Computed values

crystal, space group, case, functional, remark, result, measured
rhombohedral Ge4TeSe3, R3m, -, HSE06, -, theoretical VBM–CBM gap 0.37 eV, -
orthorhombic CuFeSeS, Pmm2, -, r²SCAN, -, ρ 4.92 g cm⁻³; E_compound − E_competing phases 19 meV per atom; cohesive energy 3.96 eV atom⁻¹, -
HfSi2As2S2, P-3m1, -, r2SCAN+D4, -, ρ 4.68 g cm⁻³; E_compound − E_competing phases 10 meV per atom, -
tetragonal HgAl2SiSb4, I-42m, -, "Meep, on r2SCAN with the gap of HSE06", -, 365 nm extinction ratio as a wire-grid polarizer 43.7 dB; wire-grid polarizer transmittance at 365 nm 61 %, -
tetragonal ZrSi2(112) surface, P42/nmc, -, r²SCAN, -, work function φ 3.98 eV, ZrSi2 (Cmcm): work function 3.9 eV (approximate mid-value of reported values)
trigonal PtGaSe3, P-3m1, -, r2SCAN+rVV10, -, theoretical VBM–CBM gap 0.45 eV, -
hexagonal GdNb3O6, P6322, -, r²SCAN, -, modulus of rigidity (G) 104 GPa; modulus of elasticity 259 GPa, -
Ru2IrZnSi2, P-3m1, -, r²SCAN, -, modulus of rigidity (G) 117 GPa; modulus of elasticity 307 GPa, -
monoclinic Sc3HfSi4O13N, P2/m, -, r²SCAN, -, theoretical VBM–CBM gap 2.98 eV, -
tetragonal Fe2PtCu, P4/mmm, -, r²SCAN, -, mean atomic volume 12.8 Å3/atom, -
cubic MgPo, F-43m, temperature: 300, r²SCAN, -, c-axis κ_lat at 300 K from first-principles Boltzmann transport (r²SCAN) 10.25 W/m-K, -
tetragonal Pb5Ti6SnO18, P4mm, -, HSE06, -, E_form -2.37 eV atom⁻¹, -
Si3N4, P63/m, -, r²SCAN, -, E_form -1.22 eV atom⁻¹, "Si3N4 (P63): formation enthalpy -828 kJ/mol (powder, 298.15 K, fluorine combustion calorimetry)"
Ga2Te5, Cmc21, "temperature: 600, bands: hse06, carriers: holes, doping: 19", "strained cells' levels (r2SCAN, without spin-orbit coupling)", -, DP constant for holes 1.9 eV, -
Pd12O6BrCl11, P21, -, "r2SCAN with the gap of HSE06, with independent particles", -, imaginary part of the film's refractive index at 193 nm 1.14; refractive index n of the film at 193 nm 2.18, -
AgInGa2As2S2, Pmc21, -, HSE06, -, "theoretical smallest direct band-gap energy E_g,dir 1.19 eV; theoretical energy gap including spin-orbit interaction 1.14 eV; ρ 5.02 g cm⁻³; E_compound − E_competing phases 21 meV per atom", -
monoclinic FeO2, C2/m, "double counting: following, bands: pbesol, kelvin: 600, wavelength: 633", PBEsol+DMFT at 600 K with no U on the anions, -, PM-state gap in the DMFT optical-response calculation 2.2 eV; reflectivity at 633 nm (DMFT) 11 %; DMFT absorption coefficient at 633 nm 0.0 per μm; photon energy at which an insulator's DMFT absorption coefficient reaches 5 μm⁻¹ 2.8 eV; DMFT solar absorptance of a 200 nm film 14 %, -
rhombohedral Rb4Cd7In3Sb13, R3m, -, r2SCAN+rVV10, -, total magnetic moment per atom 0.00 μB per atom, -
K6MgBr6Cl2, Fm-3m, -, r²SCAN, -, E_form -1.99 eV atom⁻¹, -
Cu2ZnGeO4, P2/m, temperature: 300, r²SCAN, -, "phonon thermal conductivity κ_ph in the direction where it is highest, from the Boltzmann equation with r2SCAN at 300 K 21.07 W/m-K; average lattice thermal conductivity κ_L at 300 K without isotope scattering (Boltzmann transport equation, r2SCAN) 13.81 W/m-K; relative weight of four-phonon processes in the scattering of heat-conducting phonons at 300 K (r2SCAN Boltzmann transport) 16.0 %; thermal-conductivity-weighted median phonon mean free path at 300 K from r2SCAN BTE calculations 117.8 nm; lattice thermal conductivity along the a axis at 300 K from the Boltzmann transport equation with r2SCAN 8.32 W/m-K; phonon thermal conductivity along b at 300 K from r²SCAN Boltzmann transport calculations 11.27 W/m-K", -
triclinic CuBe3AlTe5, P1, -, r2SCAN+rVV10, -, mean atomic volume 24.3 Å3/atom, -
cubic LiTiIrSn, F-43m, -, "MPB, on r2SCAN+rVV10 with the gap of HSE06", -, minimum center-to-center spacing of two waveguides at a wavelength of 1550 nm 794 nm, -
cubic Li12U3WN12, Im-3m, -, r²SCAN, -, bulk modulus K 155 GPa, -
rhombohedral Mg6VO7, R-3, "temperature: 300, grain: 20", Boltzmann equation in r2SCAN+U, without scattering by spins, "Tr(κ_ph)/3 at 300 K from the phonon Boltzmann equation at the r2SCAN+U level 27.31 W/m-K; lowest directional κ_L at 300 K (r2SCAN+U, phonon BTE) 27.28 W/m-K; κ_lat anisotropy ratio (max/min) at 300 K from BTE calculations using r2SCAN with a Hubbard U correction 1.00; mean phonon thermal conductivity κ_ph at 300 K and 20 nm grain size calculated using r2SCAN with a Hubbard U correction 10.0 W/m-K", -
tetragonal MgBe4TeSe4, I-4, -, r2SCAN+rVV10, -, mean atomic volume 19.7 Å3/atom, -
triclinic TiSnF6, P1, -, r²SCAN, -, mean atomic volume 14.4 Å3/atom, -
rhombohedral AgRhS2, R-3m, -, HSE06, -, total magnetic moment per atom 0.00 μB per atom, -
monoclinic Al2O3, Cm, -, r²SCAN, -, bulk modulus K 151 GPa, "Al2O3 (phase not stated): bulk modulus 255 GPa (single crystal, adiabatic, Birch-Murnaghan fit, shock-wave Hugoniot)"
Mg2ZnS3, Imm2, -, "r2SCAN, averaged at 300 K, over all directions", -, mean hole effective mass m_h* 1.28 mₑ, -
monoclinic KSc2InS4, P2/m, -, r²SCAN, -, ρ 3.38 g cm⁻³; E_compound − E_competing phases 33 meV per atom; cohesive energy 4.66 eV atom⁻¹, -
monoclinic Ca9FeO10, C2/m, -, r2SCAN+U, -, bulk modulus K 121 GPa, -
cubic MgScS2, Fd-3m, -, r²SCAN, -, lowest plasma energy E_p over electric-field directions 3.51 eV; second-highest principal plasma energy divided by the highest 1; planar-surface α_s 61 %; daylight transmittance at a film thickness of 200 nm 16 %; LSPR quality factor −ε′/ε″ (λ = 555 nm) 0.00; reflectance R at λ = 555 nm 8 %, -